Calculated properties

Task: estimate the PBE result for monoclinic BiSbTe₃ (space group Cc).
Answer: computed direct band gap 0.487 eV

Task: estimate the PET-OMAD-S (machine-learned potential) result for trigonal ordered Cd₀.₅Hg₀.₅Se (space group P3m1) (-2.4% strain applied along the [11̄00] axis).
Answer: V/N 28 Å^3/atom

Q: What does PBE give for In2Al2P3As (space group R3m) (-3.6% biaxial strain in the (0001) plane, other dimensions held)?
A: The average nearest-neighbor distance ⟨dNN⟩ is 2.390 Å, the shortest bond length from As to its first coordination sphere is 2.425 Å and the maximum first-shell bond length around arsenic is 2.614 Å.

Task: estimate the PBE+D3 result for trigonal ordered Mg₀.₅Zn₀.₅Te (space group P3m1) (-1.2% isotropic strain within the (0001) plane).
Answer: hole eff. mass (directional harmonic avg.) 0.310 mₑ, strain energy per atom 2.348 meV atom⁻¹ and mean in-plane stress (negative in compression) -0.989 GPa

Task: estimate the r2SCAN result for β-NaS (space group P6₃/mmc) (+1% isotropic strain within the (0001) plane).
Answer: strain energy per atom 0.895 meV atom⁻¹ and mean in-plane stress (negative in compression) 0.730 GPa

Task: estimate the PBE result for trigonal AlGa₂P₃ (space group P3m1) (fixed Ga₂AlAs₃ cell).
Answer: hole eff. mass (directional harmonic avg.) 0.191 mₑ

Q: What does LDA give for tetragonal InAuSe₂ (space group I4/mcm) (fixed TlInSe₂ cell)?
A: The computed bandgap is 0.0 eV.

Q: What does PBE give for B2 ZnLa (-1% isotropic strain within the (111) plane)?
A: The V/N is 26 Å^3/atom.
When unstrained ZnLa (Pm-3m) is measured, the volume is 26.37 Å³/atom (diffraction).

Task: estimate the PBEsol result for tetragonal V₄NbSi₃ (space group I4/mcm) (+3.6% isotropic strain within the (001) plane).
Answer: V/N 14 Å^3/atom

Task: estimate the HSE06@PBE result for orthorhombic ordered ZrSi₀.₅Ge₀.₅O₄ (space group Pmmm) (-1% isotropic strain within the (010) plane).
Answer: computed bandgap 3.5 eV

Q: What does MACE-MPA-0 (machine-learned potential) give for tetragonal BiCa₄As (space group I4mm)?
A: The lowest ω_opt(Γ) (< 0 if imaginary) is 65.28 cm^-1.

Q: What does PBE give for orthorhombic ZnMgGeO₄ (space group Imma) (remark: doubtful: it includes the strain energy of another functional's geometry)?
A: The ΔHf is -1.8 eV/atom.

Q: What does HSE06 give for orthorhombic PbBaPI (space group Pmm2) (at a pressure of 0.5 GPa)?
A: The computed direct band gap is 1.263 eV.

Q: What does PBEsol give for Cd2MnTe3 (space group Cm) (+1% uniaxial strain along [010])?
A: The maximum first-shell bond length around cadmium is 2.808 Å and the strain averaged over the two transverse directions is -0.360 %.

Q: What does PBEsol give for rhombohedral In (space group R3̄m) (remark: doubtful)?
A: The mean density of states in a window of roughly ±0.4 eV centred on EF is 0.468 states/eV per atom.

Task: estimate the LDA (VWN) result for orthorhombic HfTi₂CN₂ (space group Imm2) (+1% strain applied along the [100] axis).
Answer: mean density of states in a window of roughly ±0.2 eV centred on EF 0.365 states/eV per atom

Q: What does LDA give for wurtzite BN?
A: The V/N is 6 Å^3/atom.
As measured, BN (F-43m) has a volume of 5.91 Å³/atom (diffraction).

Task: estimate the RPBE result for tetragonal BiNi₂LaSi (space group I4mm) (fixed LaNi₂SnSi cell).
Answer: computed bandgap 0.0 eV

Task: estimate the PET-OMat-S (machine-learned potential) result for hexagonal Ni₂Co₅SiGe₃ (space group P6̄m2).
Answer: lowest ω_opt(Γ) (< 0 if imaginary) 71.06 cm^-1

Q: What does PBE give for monoclinic NbTa₂N₃ (space group Cm) (-1% isotropic strain within the (001) plane)?
A: The V/N is 11 Å^3/atom.

Q: What does PBEsol give for Li6CSe (space group R-3m)?
A: The ΔHf is -0.2 eV/atom.

Task: estimate the r2SCAN result for trigonal SnGaCaH (space group P3m1) (remark: without LO-TO splitting).
Answer: highest-frequency Γ mode without LO–TO splitting 1337 cm^-1

Q: What does MACE-MPA-0 (machine-learned potential) give for cubic MnV₂Si (space group Fm3̄m)?
A: The bulk elastic modulus is 177 GPa.

Task: estimate the r2SCAN+rVV10 result for trigonal SnVS₃Se (space group P3m1).
Answer: net magnetization 0.2 μ_B/atom

Task: estimate the r2SCAN+D4 result for trigonal La₂O₃ (space group P3̄m1) (remark: without LO-TO splitting).
Answer: highest-frequency Γ mode without LO–TO splitting 445 cm^-1
As measured, it has a highest zone-centre phonon of 408 cm⁻¹ (single crystal, Raman spectroscopy).

Task: estimate the PBEsol result for monoclinic B₄P₂AsSb (space group Cm).
Answer: mean B-site bond distance (CN = 4) 2.065 Å

Task: estimate the PBE result for Na2BiNbO6 (space group R3) (remark: doubtful: it includes the strain energy of another functional's geometry).
Answer: ΔHf -1.8 eV/atom

Q: What does r2SCAN give for WNbSi4 (space group I41/amd)?
A: The V/N is 14 Å^3/atom.

Q: What does PBEsol give for YNbO4 (space group P21/c)?
A: The computed bandgap is 2.2 eV.
As measured, YNbO4 (monoclinic fergusonite, C2/c) has a band gap of 4.55 eV (powder, UV-vis diffuse reflectance).

Q: What does GLLB-SC give for trigonal SnHfS₂Se₂ (space group P3m1) (-3% isotropic strain within the (0001) plane)?
A: The CBM effective mass is 0.46 mₑ.

Q: What does PBE give for monoclinic FeRbTe₂ (space group C2/c)?
A: The lattice parameter a is 8.045 Å, the cell length b is 13.01 Å, the lattice parameter c is 5.981 Å, the ρ_calc is 4.539 g cm⁻³, the average nearest-neighbor distance ⟨dNN⟩ is 2.847 Å and the angle β between the conventional lattice vectors a and c is 112.0 °.

Task: estimate the r2SCAN+rVV10 result for CdSnS2 (space group P4mm).
Answer: V/N 24 Å^3/atom